Simulation summary

* lanthanum nickel oxide LaNiO₂ (P4/mmm, No. 123): PBE0 (remark: in its own antiferromagnetic order) net magnetization 0.0 μB/atom
* ThSi2-type BaGe₂ (I4₁/amd, No. 141), geometry: r2SCAN: mBJ calculated band gap 0.0 eV [measured: BaGe2 (orthorhombic, Pnma): band gap = 1.0 eV]
* KSbSe₂ (P-1, No. 2), geometry optimized at the r²SCAN+rVV10 level: G0W0 from HSE06 calculated band gap 2.6 eV
* triphylite (LiFePO₄), r2SCAN+U relaxed structure: PBEsol with its own U and V Fe spin moment 3.44 μ_B [measured: ordered moment = 3.8 μB (olivine, for Fe, neutron diffraction)]
* Heusler Pd₂TiSn: PET-MAD (a learned potential that was trained on r2SCAN), at its own relaxed structure and not DFT's mean atomic volume 17 Å³/atom
* CsCl-type CsBr (Pm-3m): MS2 C33 30.0 GPa, C44 7.4 GPa, C66 7.4 GPa [measured: C44 = 7.49 GPa (cubic, single crystal, 298 K)]
* orthorhombic ZnGeN2 (Pna21): AM05 calculated band gap 1.9 eV [measured: band gap = 3.4 eV (direct)]
* zinc molybdenum oxide Zn₂Mo₃O₈ (P6₃mc, No. 186): r2SCAN+U heat of formation -1.9 eV atom⁻¹
* B₆O (R-3m, No. 166): r2SCAN+rVV10 mean atomic volume 7 Å³/atom [measured: volume = 7.37 Å³/atom (diffraction)]
* Ca(OH)₂ (P-3m1, No. 164): HSEsol C33 45.0 GPa, C44 10.7 GPa, C66 37.7 GPa [measured: C33 = 33.6 GPa (single crystal, Brillouin scattering), C44 = 12 GPa (single crystal, Brillouin scattering), C66 = 35 GPa (portlandite, single crystal, Brillouin spectroscopy)]
* Bi2Mo3O12 (P21/c): r2SCAN0 calculated lowest direct bandgap 4.87 eV [measured: band gap = 2.88 eV]
* NiSO4·H2O (C2/c): HSE06+D3 (remark: D3 may have made this false) calculated band gap 5.7 eV
* fluorite TbO₂ (Fm-3m, No. 225), 4f in valence: r2SCANh (remark: in its own antiferromagnetic order) net magnetization 0.0 μB/atom
* cubic SrCl₂: r2SCAN+rVV10 (remark: without LO-TO splitting) top zone-centre optical mode 189 1/cm
* cotunnite-type SrH₂ (Pnma, No. 62): optB86b-vdW unit-cell edge length a 6.299 angstrom, lattice parameter b 3.825 angstrom, unit cell dimension c 7.265 angstrom [measured: a = 6.382, b = 3.874, c = 7.322 Å (powder X-ray diffraction, on the paper's own axes)]
* SrMgF4 (P21): vdW-DF2 mean atomic volume 14 Å³/atom [measured: volume = 13.20 Å³/atom (150 K, diffraction)]